Computed values

- rhombohedral Zr2WNb2C5 [#166]: BEEF-vdW density of states within about 0.4 eV of the Fermi level 0.316 states/eV per atom
- hexagonal KCdGeO3F [#187]: DFT (r2SCAN) electron effective mass 0.33 m_e
- C2H6Br5SeTa [Cmc21]: HSE06+D3(BJ) calculated band gap 2.90 eV
- orthorhombic ZrPtSi [#62], +1% uniaxial strain along [001]: PET-OMat-S+D3(BJ) (machine-learned potential) energy relative to the unstrained cell 1.453 meV/atom, uniaxial stress, positive in tension 2.886 GPa
- T1-pentamolybdenum trisilicide, -0.75% uniaxial strain along [110]: DFT (r2SCAN) volume 14.2 Å³/atom [experimental value: unstrained Mo5Si3 (I4/mcm): volume = 14.17 Å³/atom (diffraction)]
- monoclinic ZrTiS3Se [#8]: r2SCAN+D3(BJ) volume 21.7 Å³/atom
- trigonal CrRu2MoN4 [#156]: r2SCAN+rVV10 density of states within about 0.2 eV of the Fermi level 0.682 states/eV per atom
- rock-salt CdTe [Fm-3m], +1.6% uniaxial strain along [001]: hybrid DFT (HSE06) density of states within about 0.2 eV of the Fermi level 0.319 states/eV per atom, mean Fermi velocity 5.160 10⁵ m/s, energy relative to the unstrained cell 1.183 meV/atom, uniaxial stress, positive in tension 1.071 GPa